At the DFT-r2SCAN level, RbAlPBr (Cc) (+1.5% equibiaxial strain in (100), other strain components zero) shows a theoretical minimum vertical band gap of 2.467 eV. According to DFT-r2SCAN, GaAlP2 (P-4m2) (pressure: 1.5 GPa) (remark: without LO-TO splitting) has a highest phonon wavenumber at q = 0 (without LO–TO splitting) of 448 1/cm. At the PBE0@PBE level, ZrHf3O8 (Cmmm) (+3.6% [001]/[100] shear strain) shows a theoretical VBM–CBM gap of 6.37 eV. At the rSCAN level, thallium monoiodide (P63/mmc) shows a theoretical minimum vertical band gap of 3.067 eV. Experimentally, TlI (Cmcm) has a band gap of 2.87 eV (single crystal, 2 K, polarised reflectance). According to DFT-PBEsol, molybdenum iron boride (P4/mbm) (uniaxial [100] strain of +1%) has an average DOS within approximately ±0.2 eV of the Fermi level of 0.539 states/eV per atom, an electron spin polarization in an energy window around EF of -32.21 %, a maximum site-projected spin moment of 1.607 μ_B, an elastic strain energy of 1.056 meV per atom and a stress along the uniaxial loading direction (positive for tension) of 3.315 GPa. According to MACE-MPA-0 (machine-learned potential), lead hafnium oxide (P4mm) has a formation enthalpy of -2.73 eV per atom. At the DFT-PBEsol level, half-Heusler TaFeSb shows a single-crystal elastic constant C44 of 80.89 GPa, a Poisson's ratio (Hill) of 0.287, a polycrystalline longitudinal sound velocity of 5.243 km/s, a speed of sound (shear waves, polycrystal) of 2.865 km/s and an elastic Debye temperature θD of 369.8 K. According to DFT-r2SCAN, CoZnTe2 (R-3m) has a theoretical VBM–CBM gap of 0.00 eV. At the DFT (LDA) level, aluminium trichloride (R-3c) shows a cell volume per atom of 19.2 Å³/atom. In the lab, AlCl3 (C2/m) shows a volume of 22.09 Å³/atom (diffraction). According to DFT-PBEsol, BaPb2Zr3O9 (Amm2) (remark: doubtful) has a harmonic mean of the directional hole effective masses of 1.562 m0. According to DFT-PBEsol, CoCuBC (Amm2) has a formation enthalpy of 0.34 eV per atom. At the PET-OMat-S (machine-learned potential) level, NbMoN2 (Pmm2) (-1.2% equibiaxial strain in (001)) shows a cell volume per atom of 10.5 Å³/atom.